DFT results

Crystal; Space group; System; Theory; Volume per atom [Å^3/atom]; measured
Ti4Mo3; C2/m, monoclinic; biaxially strained by +3% in the (100) plane; EAM (force field); 17.4; -
CoCl3; C2/m, monoclinic; -; r²SCAN+rVV10; 19.8; -
RbLaSe2; R-3m, rhombohedral; -; PBEsol; 33.0; volume = 33.60 Å³/atom (153 K, diffraction)
LaZnSi2; P21/m, monoclinic; +0.75% [100] uniaxial strain; PET-OMat-S (machine-learned potential); 20.1; -
Cs2TiCl2Br4; I4/mmm, tetragonal; -; SevenNet-0 (machine-learned potential); 36.4; -
RbNa2Bi; Pmmn, orthorhombic; -; PBEsol; 37.5; -
MnS2; P-3m1, trigonal; biaxially strained by +1.2% in the (0001) plane; LDA; 15.2; unstrained MnS2 (Pa-3): volume = 18.76 Å³/atom (diffraction)
Cs2TeAt6; I4/mmm, tetragonal; -; PET-MAD-S 1.6 (machine-learned potential); 52.5; -
Hf2BiAs; R-3m, rhombohedral; -; PET-MAD-S 1.6 (machine-learned potential); 22.5; -
rutile IrO2; -; -; r2SCAN; 10.6; volume = 10.68 Å³/atom (diffraction)
Au6Si; R-3m; -; r²SCAN+rVV10; 17.1; -
beta-Sb2O3; -; -2.25% [001] uniaxial strain; PBEsol; 16.0; unstrained Sb2O3 (Pccn): volume = 16.56 Å³/atom (diffraction)
CaZnV2O7; C2, monoclinic; -; r2SCAN; 13.1; -
SrLuFe2O5; P4/mmm, tetragonal; -; PBEsol; 11.2; -
PrVOSe2; C2/m, monoclinic; biaxially strained by -0.5% in the (001) plane; PBEsol; 17.6; -
anti-La2O3-type Mg3N2; -; biaxially strained by -3% in the (11-20) plane; PBEsol; 11.1; -
Y5Zr3N8; R-3m, rhombohedral; -; HSE06; 13.3; -
MgV5O12; C2, monoclinic; -; r2SCAN; 13.3; -
Sb5Te2; I4/mmm, tetragonal; -; rev-vdW-DF2; 30.2; -
IrRu8; I4/mmm; -; r2SCAN; 13.7; -
TiNb5Ge3; R3; -; PET-OMat-S (machine-learned potential); 18.3; -
Bi2Au2Sn; P3m1, trigonal; -; r2SCAN; 26.6; -
ErCuGe; P63/mmc, hexagonal; -; PBEsol; 18.4; -
RuRhCo2Al4; I4/mmm, tetragonal; biaxially strained by -0.75% in the (001) plane; r2SCAN; 12.2; -